Calculated properties

* CoTe2 in Pnnm, Zn substituting for Co, 1 in 8: MACE-MPA-0 (machine-learned potential) substitution energy 0.77 eV
* NaMo3Se3 (0001) in P63/m, d_slab = 4.5 Å: PET-OMAD-S (machine-learned potential) E_surf 0.99 J m-2
* AlAs, (10-10) film, about 14 Å thick: HSE06 hybrid DFT valence band maximum below the vacuum level 5.79 eV
* WPdGe in P-62m: r2SCAN meta-GGA (remark: doubtful: it includes the strain energy of another functional's geometry) formation energy per atom 0.15 eV per atom
* Ruddlesden–Popper Ba3Zr2O7, Cl-on-O substitution (Cl_O) (site 3 of 3), 1 out of 14: r2SCAN meta-GGA unit cell dimension a 4.225 Å, lattice parameter c 22.51 Å, average distance from the dopant site to its nearest neighbor 2.699 Å, volumetric strain based on volume per atom 4.016 %
* ordered Ga0.5Al0.5P0.5Sb0.5 in P3m1: DFT (PBE) (remark: doubtful) G_Hill 31.35 GPa, E_Hill 79.33 GPa, elastic constant C11 95.81 GPa, elastic constant C12 39.80 GPa, elastic constant C13 26.02 GPa, elastic constant C33 133.2 GPa
* chalcopyrite AgGaS2 in I-42d, neutral native Ag interstitial (Ag_i), 32-atom supercell, referenced to the pure elements: DFT (PBE) formation enthalpy 2.31 eV
* NbSiC2 in P63mc: PET-MAD-S 1.6 (machine-learned potential) formation energy per atom 0.00 eV per atom
* zircon-type LuPO4 in I41/amd, (110) surface, 4.8 Å film: DFT (PBE) valence band maximum below the vacuum level 7.45 eV
* Ta in Im-3m: optB88-vdW density of states within about 0.4 eV of the Fermi energy 1.317 states/eV per atom
* Y2Sc2InN5 in C2/m, neutral Y vacancy (V_Y), 30-atom host supercell: DFT (PBEsol) average displacement of first-nearest-neighbor atoms away from the defect site 0.152 Å, maximum host-atom displacement 0.186 Å
* NbVCO in R3m, (11-20) surface, 9.1 Å film: r2SCAN+rVV10 theoretical band-gap energy 0.00 eV
* α-ThSi2-type LaSi2, neutral La vacancy (V_La), La-rich environment, 30 atoms per supercell: DFT (PBE) (remark: doubtful: it includes the strain energy of another functional's geometry) formation enthalpy 3.54 eV
* CdCl2, Sb-on-Cd substitution (Sb_Cd) in a sheet, 25% Sb-doped: r2SCAN meta-GGA valence band maximum below the vacuum level 5.56 eV
* BiSbTe3, neutral Te antisite on the Sb site (Te_Sb) in a sheet, 20-atom host supercell: PBE+D3(BJ) work function 4.39 eV
* geikielite (MgTiO3) in R-3: SevenNet-0 (machine-learned potential) average volume per atom 10.5 Å³/atom [measured: volume 10.25 Å³/atom (diffraction)]